formula  space group  theory  volume [Å³/atom]  measured
CsHgScI6  F-43m  r2SCAN+rVV10  44.7  -
PbO  Pnma  r2SCAN+rVV10  18.8  PbO (P4/nmm): volume = 19.83 Å³/atom (295 K, diffraction)
ZrSiS4  C2/m  vdW-DF-cx  22.6  -
Heusler LuPd2Pb  Fm-3m  r²SCAN  19.3  -
LiMg2Bi  Fm-3m  r²SCAN  24.3  -
Ta4Mo2ZnSn  Pmmm  r²SCAN  17.2  -
YTc2Si2  I4/mmm  r²SCAN  17.1  -
BiThTe  I4/mmm  PBEsol  30.1  -